## CuHfSc (space group P4/nmm), on the lattice of HfTiCu
DFT-PBEsol results
spin polarisation of the electronic states near the Fermi level: -17.43 %

## Cu5SbTe2 (space group I4/mmm)
rVV10 results
compression modulus: 45 GPa

## CdO6TiW (space group P312)
PET-OMAD-S+D3(BJ) (machine-learned potential) results
compression modulus: 135 GPa

## SrAu2GeSn (space group Imm2)
r2SCAN+rVV10 results
volume per atom: 22.6 Å^3/atom

## ordered CdSn0.5Ge0.5Br4 (space group P-1)
GW (G0W0@HSE06) results
calculated E_gap: 3.77 eV

## ordered Si0.5Ge0.5SSe (space group P21)
BEEF-vdW results
average electron effective mass: 1.38 m_e

## Au2BaNi (space group R-3m)
DFT (LDA) results
heat of formation: -0.34 eV/atom

## wurtzite BP, -0.8% uniaxial strain along [0001]
PET-OMAD-S+D3(BJ) (machine-learned potential) results
volume per atom: 11.2 Å^3/atom
measured: unstrained BP (F-43m): volume = 11.68 Å³/atom (diffraction)

## BGa3P4 (space group P-4m2)
DFT-r2SCAN results
heat of formation: -0.34 eV/atom

## LiCa2NSe (space group P4/mmm)
DFT-PBEsol results
remark: doubtful
mean electronic dielectric constant ε∞: 6.954
orientationally averaged refractive index in the long-wavelength limit: 2.637

## TeZn (space group P3m1)
PET-OMAD-S (machine-learned potential) results
volume per atom: 28.0 Å^3/atom
measured: TeZn (F-43m): volume = 28.22 Å³/atom (diffraction)

## Ti3GeO8 (space group Pmmm)
evGW@r2SCAN results
calculated E_gap: 3.76 eV

## Al3Fe2 (space group P-3m1), on the lattice of Fe2Ga3
LDA (VWN) results
DOS within ~0.2 eV of EF: 0.843 states/eV per atom
spin polarisation of the electronic states near the Fermi level: -49.50 %
largest atomic spin magnetic moment: 1.669 μB

## O3ZnZr (space group R3c)
mTASK results
calculated E_gap: 5.71 eV

## MoNb2 (space group Cmcm)
DFT-HSE06 results
remark: without LO-TO splitting
maximum zone-center phonon frequency (no LO-TO splitting): 258 1/cm

## Cs2F4Zn (space group I4/mmm)
r2SCAN+D4+SOC results
remark: doubtful
hole conductivity effective mass (directional harmonic mean): 4.710 m_e

## BiNiTe (space group Pmn21)
PBEsol+SOC results
DOS within ~0.2 eV of EF: 0.620 states/eV per atom

## Hg2S3Se3Zn4 (space group P3m1), -1% uniaxial strain along [0001]
PET-OMAD-S (machine-learned potential) results
lowest zone-centre optic mode frequency (negative when imaginary): 20.68 1/cm

## ordered Cs0.5Rb0.5KAuSb (space group Pm)
DFT-PBEsol results
compression modulus: 17 GPa

## AgCu2PS4 (space group Pmn21), -1.6% biaxial strain in the (001) plane
DFT-r2SCAN results
volume per atom: 18.1 Å^3/atom

## YZrN2 (space group R-3m)
optB86b-vdW results
DOS within ~0.2 eV of EF: 0.240 states/eV per atom
Fermi velocity averaged over the Fermi surface: 8.173 10⁵ m/s

## Zr2S3Se (space group P-3m1)
HSE06+D3(BJ) results
average electron effective mass: 0.46 m_e

## RbLiI2 (space group Cmcm)
rSCAN results
heat of formation: -1.66 eV/atom

## Mn3Nb2Sn (space group R-3m), on the lattice of Nb2Mn3Ge
mBEEF results
calculated E_gap: 0.00 eV

## SiTa3 (space group Pm-3m)
DFT-PBEsol results
volume per atom: 16.5 Å^3/atom

## wurtzite MgTe (space group P63mc), +3% biaxial strain in the (0001) plane
B1WC results
volume per atom: 34.0 Å^3/atom
measured: unstrained MgTe (P63mc): volume = 33.00 Å³/atom (diffraction)

## CdLiPSe4 (space group I-4)
DFT-r2SCAN results
unit-cell parameter a: 6.272 Å
c: 9.682 Å
density: 4.065 g/cm³
mean nearest-neighbour distance: 2.326 Å

## MgGeAs2 (space group I-42d)
vdW-DF3-opt2 results
volume per atom: 25.1 Å^3/atom

## O4Ra3Sr (space group Cmmm)
r2SCAN+D4 results
volume per atom: 21.7 Å^3/atom

## AgCNO (space group P21/m), -3% uniaxial strain along [100]
r2SCAN+D3(BJ) results
unit-cell parameter a: 3.194 Å
cell parameter along the b axis: 6.212 Å
c: 5.637 Å
density: 4.454 g/cm³
mean nearest-neighbour distance: 1.422 Å
shortest Ag nearest-neighbour distance: 2.115 Å
measured: AgCNO (P21/m): a = 5.474, b = 6.378, c = 3.417 Å (neutron powder diffraction, on the paper's own axes); unstrained AgCNO (P21/m): density = 4 g/cm³ (293 K)

## AlHfInY (space group P4mm)
DFT-PBEsol results
remark: doubtful
Fermi velocity averaged over the Fermi surface: 3.191 10⁵ m/s

## Al2Co (space group Fm-3m)
EAM (force field) results
elastic stiffness c11: 133.3 GPa
elastic stiffness c12: 86.22 GPa
elastic stiffness c44: 0.06 GPa